1. VRhZn in #129: HSE06 lowest optical phonon at the zone centre (negative if imaginary) 88.06 cm⁻¹
2. CoAuIn3 in #156: r2SCAN resistivity times mean free path, ρλ (along c) 32.27 10⁻¹⁶ Ω m²
3. ordered Hf0.5Ti0.5Al3 in #187: PBEsol+DMFT largest lasting moment of a d shell in the paramagnet 0.209 μB, largest instantaneous moment of a d shell 1.677 μB, mass enhancement of the quasiparticles 1.083
4. CdBe2S2Se in #44, -1.6% uniaxial strain along [100]: r2SCAN lattice constant a 3.591 Å, lattice constant b 11.31 Å, lattice constant c 5.358 Å, density 4.174 g/cm³, mean distance to the nearest neighbour 2.202 Å, shortest distance from Se to its first shell of neighbours 2.239 Å
5. NbNi3 in #194: SCAN volume 11.9 Å³/atom; vs experimental value: NbNi3 (Pmmn): volume = 12.32 Å³/atom (diffraction)
6. Ba2GaBiO6 in #225: MACE-MPA-0+D3(BJ) (machine-learned potential) volume 14.3 Å³/atom
7. CdCu in #123: N12 calculated band gap 0.00 eV
8. Pd2AuCu3 in #123: HSE06 formation energy -0.20 eV/atom
9. Ti5Co in #123: PET-OMat-S (machine-learned potential) (remark: without LO-TO splitting) highest zone-center phonon frequency 282 cm-1
10. n = 2 Ruddlesden–Popper Sr3Ti2O7, +1.6% biaxial strain in the (001) plane, other dimensions held: AK13 mean electronic relative permittivity 4.852, long-wavelength refractive index (mean over directions) 2.203, birefringence (extraordinary less ordinary index) -0.046; vs experimental value: unstrained Sr3Ti2O7 (I4/mmm): electronic permittivity = 4.7 (powder, infrared reflectivity fit)
11. ordered Ba0.25Ca0.75S in #65: PET-OMAD-S+D3(BJ) (machine-learned potential) elastic Debye temperature 375.0 K
12. Mg2HgZnS4 in P3m1: rev-vdW-DF2 calculated band gap 1.03 eV
13. scheelite-type SrZnF4: HISS calculated smallest direct gap 8.688 eV
14. TiNiB in Cmcm: PBEsol formation energy -0.74 eV/atom
15. LuPd2Ga2 in #139: PBEsol volume 17.3 Å³/atom
16. YCuSnSe3 in #40: SevenNet-l3i5 (machine-learned potential) shear modulus (Hill average) 15.32 GPa, Young's modulus (Hill average) 39.62 GPa, highest zone-centre vibration of the computed cell 185.8 cm⁻¹, Poisson's ratio (Hill average) 0.293, longitudinal speed of sound in a polycrystal 3.031 km/s, transverse speed of sound in a polycrystal 1.639 km/s